Simulation summary

Calculations on Cs2TlBiF6 in Fm-3m, no. 225 with HSE06 yield a theoretical minimum direct band gap of 3.90 eV.

With HSE06, we obtain for BNT in R3, no. 146 a theoretical minimum direct band gap of 4.28 eV, a ρ of 6.01 g/cm³ and a formation energy ΔE_cp relative to the most competing phases of 16 meV atom⁻¹. Measurements on Bi0.5Na0.5TiO3 (rhombohedral perovskite, R3c) find a band gap of 3.3 eV. Measurements on Na0.5Bi0.5TiO3 (alloy, rhombohedral perovskite, R3c) find a density of 6.01 g/cm³ (ceramic, X-ray density, powder XRD Rietveld).